Simulation summary

Ni9 Sc1 U2 in R3m / r²SCAN / transport spin polarization (negative if minority spins dominate) -44 % / ħω_p (minimum over directions) 1.62 eV / largest plasma energy ħω_p along any direction 2.18 eV / resistivity–MFP product 27.5 10⁻¹⁶ Ω m² / ρ0λ along the optimal transport axis 22.1 10⁻¹⁶ Ω m² / ρλ figure of merit along the least favorable axis 31.4 10⁻¹⁶ Ω m²
Co1 Ga35 N36 in P3m1 / r2SCANh / calculated E_gap 1.9 eV
LiGaO2 in Pna21 / r2SCAN for the defects, against the other code's G0W0 band edges / p-type pinning level above the G0W0 valence band edge 2.21 eV / n-type Fermi-level limit below the G₀W₀ conduction band edge -0.16 eV
N32 Si15 V1 in R-3, (02-21) surface plane / r²SCAN (remark: may be polar) / surface energy γ 2.2 J/m^2
Be2 Fe1 O10 Si2 Y2 in P21/c / HSE06 / calculated direct band gap 4.06 eV
CuAu-ordered GaAs0.5P0.5 / HSE06 / calculated direct band gap 1.90 eV / calculated band gap in the presence of spin-orbit coupling 1.82 eV / ρ 4.71 g cm⁻³ / formation energy with respect to competing phases 9 meV atom⁻¹ [experiment: GaAs0.5P0.5 (alloy, F-43m): band gap = 2.0 eV (300 K); GaAs0.5P0.5 (alloy, F-43m): smallest direct gap = 2.04 eV (polycrystal, 1e+17 carriers per cm³, 300 K, electroreflectance)]
Ba2 Ca1 O6 Se1 in Fm-3m / HSE06 / calculated direct band gap 4.26 eV / calculated band gap in the presence of spin-orbit coupling 4.26 eV
Ba4 O10 Ti3 in Fmm2, (010) surface plane / r²SCAN / surface energy γ 0.4 J/m^2
Bi2 Eu4 O1 in I4/mmm / r²SCAN / A({001})/A_total from the Wulff construction 38.1 %
Bi1 O4 Sc1 in I41md / HSE06 / calculated direct band gap 1.35 eV / calculated band gap in the presence of spin-orbit coupling 1.38 eV
BaBi2O4 in C2/m / r2SCAN+rVV10 / wavenumber of the lowest optical phonon at the Γ point 38 cm⁻¹ / top of the phonon spectrum at Γ with the LO–TO correction applied 673 cm⁻¹
Ag3 In1 Sr4 in Pmm2, (001) surface plane / BEEF-vdW, on RPBE's structures / BEEF-vdW adsorption energy of COOH -1.58 eV / E_ads(COOH) − E_ads(HCOO) (BEEF-vdW) 1.78 eV / BEEF-vdW adsorption energy of HCOO -3.36 eV